First-principles data

Formula  Space group  Case  measured  Theory  Mean atomic volume [Å³/atom]
ordered In0.5Ga0.5Te  No. 8  -  -  GGA-PBEsol  29.4
AgPtCuAl  Pmmm  -  -  r²SCAN  14.4
Pb3GeSe4  P4/mmm  -  -  GGA-PBEsol  26.9
SnAuPd4  No. 12  +0.75% [001] uniaxial strain  -  SOGGA  15.5
Ta7Mo  Cmmm  -0.8% biaxial strain in the (010) plane  -  GGA-PBEsol  17.2
ZrSi2 (zirconium disilicide)  No. 63  -  volume = 16.71 Å³/atom (diffraction)  MS-PBEl  16.7
Al2Ga2PAs3  No. 160  -  -  SevenNet-0 (machine-learned potential)  22.9
CaN6  No. 70  -  -  SG4  13.1
CuAl3  Pmmn  -  -  GGA-PBEsol  14.7
ordered Mg0.5Zn0.5Se  No. 166  -  -  GGA-PBEsol  19.3
ordered Sn0.25Si0.25Ge0.5  No. 156  external pressure of 3 GPa  -  PET-MAD-S 1.6 (machine-learned potential)  24.0
In3Cu2Sc  No. 191  -  -  r²SCAN  19.8